[DFT-HSE06] Rb3Na6Sb2AsO12 in I222: calculated band gap = 4.5 eV
[DFT-HSE06] WTe2, two-dimensional structure: calculated band gap = 1.4 eV
[DFT-HSE06] orthorhombic K2Ag2GeSe4 in No. 70: calculated band gap = 2.2 eV [expt.: K2Ag2GeSe4 (orthorhombic): band gap = 2.0 eV]
[DFT (LDA)] tetragonal NbNiSi (1 0 0) in No. 129, 7.1 Å film: calculated band gap = 0.0 eV
[DFT (LDA)] trigonal SbSeCl in No. 156, two-dimensional structure, 4 layers: calculated band gap = 0.0 eV
[DFT (LDA)] trigonal ordered Sc0.5Al0.5N (11-20) in No. 156, 8.3 Å film: calculated band gap = 2.3 eV
[DFT-HSE06] tetragonal BaZrN2 (1 0 0) in No. 129, 4.1 Å film: calculated band gap = 2.0 eV [expt.: bulk BaZrN2 (P4/nmm): band gap = 1.97 eV (polycrystal, optical absorption edge)]
[HSE12s] orthorhombic Ta5Ru6Pt (0 0 1) in No. 71, 12.7 Å film: calculated band gap = 0.0 eV
[HSEsol] orthorhombic Pd3Sb2 (0 1 0) in No. 72, 10.9 Å film: calculated band gap = 0.0 eV
[MS0] RbLiHgF6 in P312, (11-20) surface, 10.8 Å film: calculated band gap = 0.3 eV
[DFT-HSE06] trigonal ZrNb3CN3 in No. 156: calculated band gap = 0.0 eV
[DFT-HSE06] rhombohedral Ta4Mo3 (11-20) in No. 160, 6.8 Å film: calculated band gap = 0.0 eV
[DFT-r2SCAN] Co2Cu3 in C2/m: calculated band gap = 0.0 eV
[DFT (LDA)] Sr2Cu2ZnO2Se2 in I4/mmm, (100) surface, 8.1 Å film: calculated band gap = 0.4 eV [expt.: bulk Sr2Cu2ZnO2Se2 (I4/mmm): band gap = 2.16 eV (powder, diffuse reflectance)]
[DFT-PBEsol] In2Ga2PSb3 in P3m1, (11-20) surface, 10.8 Å film: calculated band gap = 0.8 eV
[DFT-HSE06] monoclinic CdZn4Se2Te3 in No. 8: calculated band gap = 1.7 eV
[HSE12s] orthorhombic NiCuAl in No. 63: calculated band gap = 0.0 eV
[DFT-HSE06] Ca2Al2O5 in Ima2: calculated band gap = 5.3 eV
[DFT-HSE06] hexagonal Ti3Cu4Si2 (10-10) in No. 189, 10.5 Å film: calculated band gap = 0.0 eV
[DFT-HSE06] alpha-CaF2 (3 1 1), 4.9 Å film: calculated band gap = 7.0 eV [expt.: bulk CaF2 (Fm-3m): optical gap = 11.11 eV (single crystal, synchrotron normal-incidence reflectance)]
[DFT (LDA)] orthorhombic Ti3C2N (0 1 0) in No. 71, 6.4 Å film: calculated band gap = 0.0 eV
[DFT-HSE06] triclinic Zn2SiGeP3Sb in No. 1: calculated band gap = 1.5 eV
[DFT-HSE06] monoclinic Sc8RuCu2 (1 1 0) in No. 12, 8.9 Å film: calculated band gap = 0.0 eV
[DFT-r2SCAN] YbZnPb, slab model of the (10-10) surface, about 8 Å thick, with Hg for the outermost Zn (remark: 4f levels left out): calculated band gap = 0.0 eV